Compound, Space group, System, Method, Volume per atom [Å³ per atom], measured
B1 sodium chloride, -, -1% uniaxial strain along [001], DFT-LDA, 20.6, "unstrained NaCl (Fm-3m): volume 21.99 Å³/atom (293 K, diffraction)"
TiMo, "Cmmm, #65", +1% uniaxial strain along [001], MACE-MPA-0 (machine-learned potential), 16.0, -
ZrMoS5, "Pm, #6", at 6 GPa, GFN1-xTB (tight binding), 20.7, -
Pb2TiMoO6, "Fm-3m, #225", -, SevenNet-l3i5 (machine-learned potential), 13.0, -
SiO2 (silica), "Pna2_1, #33", +3.6% uniaxial strain along [010], Vashishta (force field), 14.4, unstrained SiO2 (P3221): volume 12.57 Å³/atom (diffraction)
ordered Hf0.25Zr0.25Ti0.5S2, "C222, #21", -, r²SCAN, 22.1, -
Mg2ZnO3, "I4/mmm, #139", +0.75% biaxial strain in the (001) plane, SevenNet-0 (machine-learned potential), 9.9, -
ordered Mg0.5Zn0.5O, "P3m1, #156", P3m1 order with 50% unlike pairs, SevenNet-0 (machine-learned potential), 12.3, -
K2AuInBr6, "Fm-3m, #225", -, GGA-PBE, 33.8, -
MoN (molybdenum mononitride), "P6_3/mmc, #194", at 4 GPa, GGA-PBE, 10.0, MoN (P63mc) at ambient pressure: volume 10.01 Å³/atom (diffraction)
ordered W0.8Mo0.2, "C2/m, #12", -, GGA-PBEsol, 15.7, -
fcc rhodium metal, -, -, SevenNet-l3i5 (machine-learned potential), 14.2, volume 13.75 Å³/atom (diffraction)